[HSE06] Sb4O5 (P3m1, trigonal): calculated minimum direct band gap = 3.11 eV
[HSE06] ScLiO2 (I41/amd, tetragonal): calculated minimum direct band gap = 5.86 eV, calculated density = 3.43 g/cc, energy above the lowest-energy combination of other phases = -62 meV per atom
[HSE06] LiBi3O4Br2 (Amm2): calculated minimum direct band gap = 4.00 eV
[HSE06] KYS2 (R-3m): calculated minimum direct band gap = 4.10 eV
[HSE06+D3] Ta3O7F (Cmm2, orthorhombic): calculated minimum direct band gap = 4.66 eV, calculated density = 8.58 g/cc
[HSE06] GaLaO3 (I4/mcm, tetragonal): calculated minimum direct band gap = 5.05 eV [observed: GaLaO3 (orthorhombic perovskite, Pnma): band gap = 4.4 eV]
[HSE06] VLi3O4 (I-42m, tetragonal): calculated minimum direct band gap = 5.81 eV [observed: VLi3O4 (Pmn21): optical gap = 3.87 eV (single crystal, UV-visible transmission edge)]
[HSE06] Y2Se3Br (Immm, orthorhombic): calculated minimum direct band gap = 1.22 eV
[HSE06] TiBaLi2Te4 (I-42m, tetragonal): calculated minimum direct band gap = 1.68 eV
[HSE06] β-Rb2C2O4: calculated minimum direct band gap = 4.75 eV, calculated density = 3.25 g/cc
[HSE06] CaMn2P2 (P-3m1): calculated minimum direct band gap = 2.06 eV
[HSE06] NbS2Cl2 (C2/m): calculated minimum direct band gap = 2.31 eV